DD-RSH-CAM gives tetragonal lanthanum vanadate (pressure: 1.5 GPa) a calculated energy band gap of 6.26 eV. In experiments on LaVO4 (monoclinic monazite, P21/c) at ambient pressure, the band gap is 3.5 eV (powder).